ordered In0.75Ga0.25Sb0.25As0.75 (Amm2, no. 38) by SG4 → volume per atom 28 Å³ per atom
V6WPt intermetallic (I4/mmm, no. 139) by MACE-MPA-0 (machine-learned potential) → elastic modulus C44 75.34 GPa, Poisson's ratio (Hill) 0.351, vL (polycrystal) 5.816 km s⁻¹, isotropic aggregate VS 2.789 km s⁻¹, θD from elastic constants 387.6 K
WMoRuPt intermetallic (Pmmm, no. 47), keeping the NbMoRuPt lattice by r²SCAN → electron-phonon interaction constant lambda 0.548, mean free path le of conduction electrons at 300 K 7.395 nm
lithium iridium sulfide LiIrS2 (R-3m, no. 166) by r²SCAN (remark: doubtful: two programs disagree under PBEsol) → low-frequency dielectric constant 39
aluminum bromide AlBr2 (C2/m, no. 12) by HSE06+D3 → volume per atom 35 Å³ per atom
mercury tin selenide HgSnSe2 (P4/mmm, no. 123) by SevenNet-l3i5 (machine-learned potential) → modulus of rigidity (Hill average) 20.75 GPa, polycrystalline Young's modulus (Hill) 54.70 GPa, elastic modulus C11 76.52 GPa, elastic modulus C12 45.36 GPa, elastic modulus C13 28.66 GPa, elastic modulus C33 92.12 GPa
manganese iron hafnium antimonide Mn2FeHf3Sb6 (P-31m, no. 162) by PBEsol+DMFT → calculated band gap 0.0 eV
SrAg5 (P6/mmm), +3% biaxial strain in the (11-20) plane by LAK → calculated band gap 0.0 eV
titanium tin sulfide TiSnS4 (P2221, no. 17) by GGA-PBEsol → wavenumber of the lowest-lying optical phonon at the Brillouin zone centre (negative if imaginary) 43.05 cm-1, average ε∞ 7.145, long-wavelength refractive index n∞ averaged over polarisation directions 2.673
Ag2CaGeCl6 (R3, no. 146) by MACE-MPA-0 (machine-learned potential) → formation energy -1.2 eV atom⁻¹
B2NP (I-42d) by GGA-PBEsol → long-wavelength refractive index n∞ averaged over polarisation directions 2.802, signed birefringence (nε − nω) -0.007
HfPbGe2O8 (P2/m, no. 10) by GGA-PBEsol → directionally averaged hole effective mass (harmonic mean) 1.587 m₀, modulus of rigidity (Hill average) 89.17 GPa, polycrystalline Young's modulus (Hill) 232.6 GPa, Poisson's ratio (Hill) 0.304, vL (polycrystal) 6.279 km s⁻¹
Ba2GaSbO6 (Fm-3m, no. 225) by PET-OMAD-S (machine-learned potential) → B0 146 GPa
VTiSiC3 (P3m1, no. 156), applied [11-20]–[1-100] shear of +3.6% by HSE06 → electronic DOS in a window of about ±0.2 eV centered on the Fermi energy 0.250 states/eV per atom, elastic strain energy 5.400 meV per atom, shear stress τ 4.188 GPa
cesium zinc phosphide CsZn4P3 (P4/mmm, no. 123), uniaxial [001] strain of +2.4% by GGA-PBEsol → volume per atom 21 Å³ per atom; vs expt.: unstrained CsZn4P3 (P4/mmm): volume = 21.56 Å³/atom (200 K, diffraction)
calcium gold boride CaAuB (P-6m2, no. 187), keeping the CaIrB lattice by GGA-PBEsol (remark: doubtful) → average electron speed at the Fermi level 5.702 10⁵ m/s
Li6AsO5I (F-43m, no. 216) by r²SCAN → low-frequency dielectric constant 8
ordered Hg0.5Cd0.5S (P3m1, no. 156), keeping the HgZnS2 lattice by HSE06 → calculated band gap 1.5 eV
Au (gold) (R-3m, no. 166) by r²SCAN → B0 153 GPa; vs expt.: Au (Fm-3m): bulk modulus = 166 GPa (approximate)
barium silver germanide BaAg2Ge3 (P6/mmm, no. 191) by HSE06 (remark: doubtful) → electronic DOS in a window of about ±0.2 eV centered on the Fermi energy 0.276 states/eV per atom
Y3TaSe7 (Cmcm) by r2SCAN+D3(BJ) → calculated minimum direct band gap 0.724 eV
VFeCoIn (F-43m) by r²SCAN (remark: not the ground state; doubtful; without LO-TO splitting) → highest phonon wavenumber at q = 0 (without LO–TO splitting) 229 cm-1
IrSbP (P21/c, no. 14), -3% equibiaxial strain in (001) by GGA-PBEsol → volume per atom 18 Å³ per atom
LaYRu2Co2B4 (C222) by GGA-PBEsol (remark: without LO-TO splitting) → highest phonon wavenumber at q = 0 (without LO–TO splitting) 722 cm-1
MgCdIn intermetallic (F-43m, no. 216) by LDA → electronic DOS in a window of about ±0.4 eV centered on the Fermi energy 0.381 states/eV per atom
Ac4SeS3Cl4 (P-43m) by GGA-PBEsol → formation energy -2.3 eV atom⁻¹
calcium scandium selenide CaScSe2 (P4/mmm, no. 123) by LDA → elastic modulus C13 19.05 GPa, elastic modulus C33 185.3 GPa, elastic modulus C44 33.69 GPa, Poisson's ratio (Hill) 0.239, vL (polycrystal) 5.403 km s⁻¹, isotropic aggregate VS 3.164 km s⁻¹
InN (indium nitride) (F-43m, no. 216), -1.5% equibiaxial strain in (110) by r²SCAN → wavenumber of the lowest-lying optical phonon at the Brillouin zone centre (negative if imaginary) 467.4 cm-1
ordered Cs0.5K0.5GaS2 (I422, no. 97) by r2SCAN+D3(BJ) (remark: doubtful: it includes the strain energy of another functional's geometry) → mixing enthalpy with respect to I4/mcm KGaS2 and I4/mcm CsGaS2 10.98 meV per atom
Ag5BrI4 (I4/mmm), -2% biaxial strain in the (110) plane by GGA-PBEsol (remark: without LO-TO splitting) → highest phonon wavenumber at q = 0 (without LO–TO splitting) 141 cm-1
Rh4AgLi intermetallic (Pmmm, no. 47) by HSE06 → volume per atom 14 Å³ per atom
lanthanum silver nitride LaAgN (P4/nmm, no. 129) by HISS → wavenumber of the lowest-lying optical phonon at the Brillouin zone centre (negative if imaginary) 77.07 cm-1